Simulation summary

According to r2SCAN, Nb5Mo4 (I4/mmm) has a cell volume per atom of 16.8 Å³ per atom. At the r2SCAN level, Zr3Se (P42/n) shows a cell volume per atom of 20.6 Å³ per atom. Measurements on B2 La3 N3 Ni2 (I4/mmm) find a volume of 14.30 Å³/atom (diffraction). At the r2SCAN level, B2 La3 N3 Ni2 (I4/mmm) shows a cell volume per atom of 14.1 Å³ per atom. Experimentally, Sn1 Ti2 (P63/mmc) has a volume of 17.81 Å³/atom (diffraction). According to PBEsol, Sn1 Ti2 (P6₃/mmc) has a cell volume per atom of 17.7 Å³ per atom. At the r2SCAN level, Mo7 W1 (P4/mmm) shows a cell volume per atom of 15.7 Å³ per atom. At the r2SCAN level, Au6 Bi2 Ca1 (P3m1) shows a cell volume per atom of 21.4 Å³ per atom. At the r2SCAN+U level, Mn2 O6 Te1 (P4₂/mnm) shows a cell volume per atom of 11.0 Å³ per atom. At the r2SCAN+rVV10 level, Ba1 Li2 Sb2 (I4/mmm) shows a cell volume per atom of 26.8 Å³ per atom. In experiments on NdOCl (P4/nmm), the volume is 18.25 Å³/atom (diffraction). At the r2SCAN+rVV10 level, matlockite-type NdOCl shows a cell volume per atom of 18.3 Å³ per atom. At the r2SCAN level, Ag1 H2 Pt2 (I4/mmm) shows a cell volume per atom of 11.0 Å³ per atom. According to r2SCAN, La3Al4Si6 (P-3m1) has a cell volume per atom of 21.8 Å³ per atom. According to r2SCAN+rVV10, η-Nb3Fe3N (Fd-3m) has a cell volume per atom of 13.3 Å³ per atom.